Task: estimate the r²SCAN result for tetragonal Ni2CuIn (P4/mmm).
Answer: volume per atom 13.0 Å3/atom

Q: What does r²SCAN give for face-centered cubic Zn?
A: The volume per atom is 14.3 Å3/atom.
Measurements on Zn (P63/mmc) find a volume of 15.21 Å³/atom (diffraction).

Q: What does GGA-PBEsol give for trigonal TiSi2C3 (P3m1) (at 5 GPa)?
A: The volume per atom is 10.9 Å3/atom.

Task: estimate the GGA-PBEsol result for orthorhombic Ca2Mg2Au4AlGa (C222).
Answer: volume per atom 20.8 Å3/atom

Q: What does OFR2 give for hcp Ir (P63/mmc) (+3.6% biaxial strain in the (11-20) plane)?
A: The volume per atom is 14.9 Å3/atom.
Experimentally, unstrained Ir (Fm-3m) has a volume of 14.15 Å³/atom (diffraction).

Task: estimate the GGA-PBEsol result for trigonal KScS2 (P-3m1).
Answer: volume per atom 22.5 Å3/atom
Experimentally, KScS2 (R-3m) has a volume of 22.76 Å³/atom (292 K, diffraction).

Q: What does r2SCAN+SOC give for L10 ZnPt (P4/mmm)?
A: The volume per atom is 14.1 Å3/atom.
In experiments on it, the volume is 14.40 Å³/atom (diffraction).

Task: estimate the TM result for tetragonal Cu3In (I4/mmm).
Answer: volume per atom 13.6 Å3/atom

Task: estimate the r²SCAN result for trigonal In3Al3P2Sb4 (P3m1).
Answer: volume per atom 29.0 Å3/atom

Q: What does HSE03 give for rhombohedral Pb3Sn2Se4Te (R3m)?
A: The volume per atom is 29.5 Å3/atom.

Q: What does HSE03 give for Sc2Te (P4/nmm) (remark: doubtful: it relaxed to a cell whose proportions differ from the given one's by over 8%)?
A: The volume per atom is 26.6 Å3/atom.

Task: estimate the HSE06 result for Ga4NP2Bi (R3m).
Answer: volume per atom 20.5 Å3/atom

Task: estimate the r2SCAN-L result for trigonal Ge5Si (P3m1) (+1.6% uniaxial strain along [0001]).
Answer: volume per atom 22.9 Å3/atom

Task: estimate the PET-OMat-S (machine-learned potential) result for cubic NiAlP (F-43m).
Answer: volume per atom 13.6 Å3/atom

Task: estimate the SCAN result for cubic MnFeNiGa (F-43m) (at 10 GPa).
Answer: volume per atom 11.0 Å3/atom

Task: estimate the Stillinger-Weber (force field) result for 10H-ZnS (P63mc) (-1.6% biaxial strain in the (0001) plane).
Answer: volume per atom 19.5 Å3/atom
When unstrained ZnS (10-layer polytype, P63mc) is measured, the volume is 19.76 Å³/atom (diffraction).